First-principles data

## Co2C in Pnnm
DFT-LDA results
lattice parameter a: 4.266 Å
lattice constant b: 4.289 Å
unit-cell parameter c: 2.828 Å
density ρ: 8.335 g/cm^3
average nearest-neighbor distance ⟨dNN⟩: 1.867 Å
minimum atomic pair distance r_min: 1.867 Å
lab value: a = 4.465 Å (powder, on the paper's own axes), density = 7.76 g/cm³

## TiWMo2Al12 in P-1, triclinic
PET-OMat-S (machine-learned potential) results
remark: doubtful: the cell and its end members may not have kept one structure
energy relative to the composition-weighted average of TiMoAl6 and WMoAl6 in their C2/m forms: -7.624 meV atom⁻¹

## Ni2GeSi in P21/m, monoclinic, point defect Zn_Si, 1/8 substitution
GGA-PBEsol results
energy of substitution: 0.9 eV

## Ti4Ta2NbVSi8 in Cmmm, orthorhombic
PW91 results
remark: doubtful: it includes the strain energy of another functional's geometry
energy relative to the composition-weighted average of Ti2TaVSi4 and Ti2TaNbSi4 in their Pmm2 forms: 2.111 meV atom⁻¹

## TiVCo6N2 in Fm-3m, cubic
DFT-LDA results
N(E) within ~0.4 eV of EF: 1.230 states/eV per atom
spin polarisation of the electronic states near the Fermi level: 13.78 %
highest spin moment of any atom: 1.338 Bohr magnetons

## LaPd2Al2 in P4/nmm, tetragonal
revPBE results
N(E) within ~0.2 eV of EF: 0.770 states/eV per atom

## LiAg2Ga in Fm-3m, cubic
PW91 results
N(E) within ~0.4 eV of EF: 0.293 states/eV per atom

## HfNF(110) surface in F-43m, cubic, film thickness 12.7 Å
GGA-PBEsol results
average nearest-neighbor distance ⟨dNN⟩: 2.152 Å
slab thickness d between the centres of the outermost atoms: 11.71 Å
minimum atomic pair distance r_min: 2.031 Å

## In3GaTe2Se2 in P3m1, neutral Ga-on-Te antisite (next to 3 In), 32-atom cell
PBE+D3(BJ) results
remark: doubtful
total magnetization of the cell: 0.306 Bohr magnetons
highest spin moment of any atom: 0.023 Bohr magnetons

## MgZn5O6 in P-3m1, trigonal
MACE-MPA-0 (machine-learned potential) results
stiffness matrix element C44: 59.00 GPa
Poisson's ratio νH in the Hill approximation: 0.326

## Ge4STe3 in Pm, monoclinic, neutral point defect Te_Ge (site 4 of 4), supercell size: 32 atoms
rSCAN results
theoretical energy gap between occupied and unoccupied states: 0.000 eV

## MgZnTe2 in P-4m2, tetragonal, point defect Au_Zn, 1/8 substitution
AM05 results
theoretical largest energy gap near the Fermi level: 1.489 eV
theoretical energy gap between occupied and unoccupied states: 0.000 eV